Formula  Space group  System  Theory  Computed minimum direct band gap [eV]  experiment
GeSe2  -  sheet, +3.2% biaxial strain in its plane  hybrid DFT (HSE06)  1.127  -
rutile GeO2  P42/mnm  -  DFT (PBE)  1.661  band gap 4.68 eV (rutile, 10 K, optical absorption)